* cubic Sr₂SnPtO₆ (No. 225): r²SCAN density 7.481 g/cm³, mean distance to the nearest neighbour 2.171 Å, lattice constant a 8.038 Å, mean distance from the Sn site to its 6 nearest neighbours 2.018 Å
* tetragonal TiMn₄Mo₅ (No. 123): r²SCAN (remark: doubtful) density 8.579 g/cm³, mean distance to the nearest neighbour 2.645 Å, lattice constant a 3.058 Å, lattice constant c 15.47 Å, mean distance from the Ti site to its 8 nearest neighbours 2.718 Å
* rhombohedral InB₄P₃Sb₂ (No. 160): r2SCAN+rVV10 density 4.919 g/cm³, mean distance to the nearest neighbour 2.076 Å, lattice constant a 3.587 Å, lattice constant c 44.95 Å, mean distance from the Sb site to its first shell of neighbours 2.228 Å
* cubic Na₂RbAsF₆ (No. 225): HSE density 2.694 g/cm³, mean distance to the nearest neighbour 2.338 Å, lattice constant a 9.244 Å, mean distance from the Na site to its 12 nearest neighbours 3.280 Å
* triclinic Y₄V₃GaO₁₂ (No. 2): r²SCAN density 5.734 g/cm³, mean distance to the nearest neighbour 2.035 Å, lattice constant a 5.265 Å, lattice constant b 5.603 Å, lattice constant c 7.562 Å, mean distance from the V site to its 6 nearest neighbours 2.011 Å
* cubic WCu₃ (No. 225), (001) biaxial strain, ε = -2.4%: r²SCAN density 12.34 g/cm³, mean distance to the nearest neighbour 2.542 Å, shortest distance from Cu to its first shell of neighbours 2.542 Å, longest distance from Cu to its first shell of neighbours 2.542 Å, strain normal to the (001) plane 5.004 %
* orthorhombic CoAu₂In (No. 47): GGA-PBEsol density 14.77 g/cm³, mean distance to the nearest neighbour 2.797 Å, lattice constant a 3.952 Å, lattice constant b 3.958 Å, lattice constant c 4.080 Å, mean distance from the Co site to its 12 nearest neighbours 2.826 Å
* tetragonal ScTaP₂ (No. 123): r²SCAN density 7.028 g/cm³, mean distance to the nearest neighbour 2.564 Å, lattice constant a 3.642 Å, lattice constant c 5.128 Å, mean distance from the Ta site to its 6 nearest neighbours 2.571 Å
* tetragonal PtAlO₄ (No. 113): r²SCAN density 8.019 g/cm³, mean distance to the nearest neighbour 1.895 Å
* trigonal PtNbMoS₆ (No. 156): r2SCAN+rVV10 density 5.611 g/cm³, mean distance to the nearest neighbour 2.428 Å, lattice constant a 3.397 Å, lattice constant c 17.07 Å, mean distance from the Nb site to its 6 nearest neighbours 2.479 Å
* ScGaN2 (R-3m): r²SCAN density 5.675 g/cm³, mean distance to the nearest neighbour 2.171 Å, lattice constant a 3.119 Å, lattice constant c 14.87 Å, mean distance from the Sc site to its 6 nearest neighbours 2.217 Å
* scheelite LuNbO4 (I41/a): HSE density 7.697 g/cm³, mean distance to the nearest neighbour 1.935 Å, lattice constant a 5.138 Å, lattice constant c 10.85 Å, mean distance from the Nb site to its 4 nearest neighbours 1.863 Å
* triclinic C₁₈H₁₅IF₃NO (No. 1): r2SCAN+D3(BJ) density 1.798 g/cm³, mean distance to the nearest neighbour 1.166 Å, lattice constant a 4.906 Å, lattice constant b 8.418 Å, lattice constant c 10.36 Å, mean distance from the I site to its first shell of neighbours 2.100 Å
* D022-MgAl3 (I4/mmm): r²SCAN density 2.533 g/cm³, mean distance to the nearest neighbour 2.890 Å, lattice constant a 4.087 Å, lattice constant c 8.263 Å, mean distance from the Mg site to its 12 nearest neighbours 2.900 Å
* Mg4Ta2Ni3Pd3 (P4/mmm): r²SCAN density 8.901 g/cm³, mean distance to the nearest neighbour 2.673 Å, lattice constant a 4.075 Å, lattice constant c 10.72 Å, mean distance from the Ni site to its 12 nearest neighbours 2.769 Å
* cubic CrPb (No. 198): GGA-PBEsol (remark: not the ground state) density 10.52 g/cm³, mean distance to the nearest neighbour 2.848 Å, lattice constant a 5.469 Å, mean distance from the Pb site to its 13 nearest neighbours 3.144 Å
* tetragonal LiNbPt₂ (No. 123): r²SCAN density 14.08 g/cm³, mean distance to the nearest neighbour 2.629 Å, lattice constant a 2.885 Å, lattice constant c 6.944 Å, mean distance from the Li site to its 12 nearest neighbours 2.680 Å
* Ti4W5 (P-3m1): r²SCAN density 12.80 g/cm³, mean distance to the nearest neighbour 2.609 Å, lattice constant a 4.541 Å, lattice constant c 8.068 Å, mean distance from the Ti site to its 14 nearest neighbours 2.934 Å
* CaZn (P4/mmm): r²SCAN density 3.584 g/cm³, mean distance to the nearest neighbour 3.166 Å, lattice constant a 3.643 Å, lattice constant c 3.682 Å, shortest distance from Zn to another atom 3.166 Å [experiment: CaZn (CrB type, Cmcm): density = 3.23 g/cm³ (X-ray density, X-ray diffraction)]
* VW3O8 (Imm2): r²SCAN density 9.314 g/cm³, mean distance to the nearest neighbour 1.952 Å
* tetragonal Ir₈Ga (No. 139): r²SCAN density 20.68 g/cm³, mean distance to the nearest neighbour 2.685 Å, lattice constant a 8.166 Å, lattice constant c 3.871 Å, mean distance from the Ir site to its 12 nearest neighbours 2.725 Å
* Sn2STe (P4/mmm): r2SCAN+rVV10 density 5.827 g/cm³, mean distance to the nearest neighbour 3.041 Å, lattice constant a 4.301 Å, lattice constant c 6.118 Å, shortest distance from Sn to another atom 3.041 Å
* hexagonal Zr₂SiC (No. 194): r²SCAN density 5.694 g/cm³, mean distance to the nearest neighbour 2.446 Å, lattice constant a 3.325 Å, lattice constant c 13.56 Å, mean distance from the Si site to its 12 nearest neighbours 3.085 Å
* monoclinic Sr₃Cd₂SnGe (No. 15): r²SCAN density 5.014 g/cm³, mean distance to the nearest neighbour 3.012 Å, lattice constant a 6.743 Å, lattice constant b 19.79 Å, lattice constant c 6.748 Å, β of the conventional cell 92.32 °
* Sc2Hf6AsP3 (Amm2): r²SCAN density 10.02 g/cm³, mean distance to the nearest neighbour 2.715 Å, lattice constant a 5.469 Å, lattice constant b 5.468 Å, lattice constant c 14.73 Å, mean distance from the Hf site to its first shell of neighbours 2.908 Å
* CrB-type YGe: GGA-PBEsol density 6.091 g/cm³, mean distance to the nearest neighbour 2.797 Å, lattice constant a 4.238 Å, lattice constant b 10.62 Å, lattice constant c 3.915 Å, mean distance from the Ge site to its 9 nearest neighbours 2.930 Å [experiment: a = 4.262, b = 10.694, c = 3.941 Å (powder, diffraction, on the paper's own axes)]
* rhombohedral LaAlSe₃ (No. 167): r²SCAN density 5.589 g/cm³, mean distance to the nearest neighbour 2.627 Å, lattice constant a 7.158 Å, lattice constant c 16.18 Å, mean distance from the Se site to its 2 nearest neighbours 2.545 Å
* trigonal HfMoS₃Te (No. 156): r2SCAN+rVV10 density 6.377 g/cm³, mean distance to the nearest neighbour 2.535 Å, lattice constant a 3.513 Å, lattice constant c 12.14 Å, mean distance from the Mo site to its 6 nearest neighbours 2.467 Å
* Heusler Co2MnGa (Fm-3m), +1.2% biaxial strain in the (001) plane: GGA-PBEsol density 8.922 g/cm³, mean distance to the nearest neighbour 2.448 Å, shortest distance from Mn to its first shell of neighbours 2.448 Å, longest distance from Mn to its first shell of neighbours 2.448 Å, strain normal to the (001) plane -1.540 %
* monoclinic ordered Ta₀.₂₅Nb₀.₇₅N (No. 12): r²SCAN density 10.05 g/cm³, mean distance to the nearest neighbour 2.203 Å, lattice constant a 10.28 Å, lattice constant b 5.929 Å, lattice constant c 7.595 Å, β of the conventional cell 132.6 °
* NaAlSiTe4 (I-4): HSE density 3.957 g/cm³, mean distance to the nearest neighbour 2.615 Å, lattice constant a 7.008 Å, lattice constant c 10.06 Å, mean distance from the Te site to its 2 nearest neighbours 2.571 Å
* Ga6BN2As5 (Cm): r²SCAN density 5.542 g/cm³, mean distance to the nearest neighbour 2.131 Å, lattice constant a 12.24 Å, lattice constant b 3.703 Å, lattice constant c 11.04 Å, β of the conventional cell 95.17 °